Computed values

FeHf2Ni2RuV2 [No. 25], (2+2) SL / r²SCAN / calculated band gap: 0.00 eV
Ti2CdAu [Pmm2], 3 + 3 superlattice / GGA-PBEsol / cell volume per atom: 17.2 Å³/atom
C2InLu6Pb [No. 123], (1+1) SL / r²SCAN / near-Fermi-level density of states (DOS, window half-width ≈ 0.4 eV): 0.277 states/eV per atom
N2Sc3Y3Zn2 [No. 166], (1+1) SL / GGA-PBEsol / cell volume per atom: 18.7 Å³/atom
La2MgN2 [No. 139] / PET-OMAD-S (machine-learned potential) / bulk modulus B: 82 GPa
NbS2 [No. 160] / LDA / near-Fermi-level density of states (DOS, window half-width ≈ 0.4 eV): 0.558 states/eV per atom
ordered HfI2.5Br0.5 [No. 38] / r2SCAN+D3(BJ) (remark: doubtful: it includes the strain energy of another functional's geometry) / heat of formation: -1.36 eV/atom
CrFeCoRu [I-4m2], 1 + 1 superlattice / GGA-PBEsol (remark: doubtful) / calculated density: 9.835 g/cm3 / average distance from each atom to its closest neighbor: 2.514 Å / lattice constant a: 3.579 Å / c: 7.062 Å / Fe–neighbour distance averaged over the 12 closest atoms: 2.519 Å / Co–neighbour distance averaged over the 12 closest atoms: 2.519 Å
Pt3RuZn [No. 10], (1+1) SL / SevenNet-0 (machine-learned potential) / cell volume per atom: 15.1 Å³/atom
Mn2SSe2, isolated sheet, 180°-twisted bilayer, Se-on-S stacking / r2SCAN+rVV10 / near-Fermi-level density of states (DOS, window half-width ≈ 0.2 eV): 0.250 states/eV per atom / spin polarization ratio near the Fermi energy: 99.99 % / largest atomic spin magnetic moment: 4.024 μ_B / interlayer binding energy of the bilayer: 0.361 J/m^2
AgGaSeS [Pmm2], 1 + 1 superlattice / HSE / S–neighbour distance averaged over the 4 closest atoms: 2.435 Å
Al4CoCuTi4 [No. 99], (2+2) SL / GGA-PBEsol / heat of formation: -0.40 eV/atom
Pd2AgHg [P4/mmm] / MACE-MPA-0 (machine-learned potential) / cell volume per atom: 17.5 Å³/atom
ordered Hf0.5Ti0.5Fe2Al [No. 123], (1+1) SL / PBEsol+DMFT / calculated band gap: 0.00 eV
monoclinic Cu2S3Si [No. 9] / r2SCAN50 / calculated band gap: 5.20 eV [measured: band gap 2.56 eV (powder)]
GaMgPt [No. 194] / BEEF-vdW / cell volume per atom: 16.9 Å³/atom
AgCuGaRuSc4 [No. 160], (1+1) SL / GGA-PBEsol / cell volume per atom: 17.4 Å³/atom
AuPdPtTi [No. 119] / SevenNet-l3i5 (machine-learned potential) / bulk modulus B: 189 GPa
RhSbTa6 [No. 200], (1+1) SL / MACE-MPA-0 (machine-learned potential) / heat of formation: -0.17 eV/atom
AlCo2CuGaTi [No. 25], (1+1) SL / MS-PBEl (remark: doubtful: it includes the strain energy of another functional's geometry) / heat of formation: -0.37 eV/atom
Bi2Ga2Sn [No. 139] / GGA-PBEsol / reflectance (589 nm): 84.06 % / RI at 589 nm: 1.875 / extinction coefficient k at 589 nm: 6.229 / RI at 193 nm: 0.339 / extinction coefficient k at 193 nm: 2.071
ordered Na0.5Li0.5ScS2 [No. 156], (1+1) SL / GGA-PBEsol / m_h* (harmonic average over directions): 0.469 m_0 / median of the optical transition energies: 4.893 eV
GaHf4Sn [No. 124], (1+1) SL / r²SCAN (remark: doubtful: two programs disagree under PBEsol) / extinction coefficient k at 589 nm: 2.039
AlCd2Rh4Ti [No. 123] / r²SCAN / cell volume per atom: 15.1 Å³/atom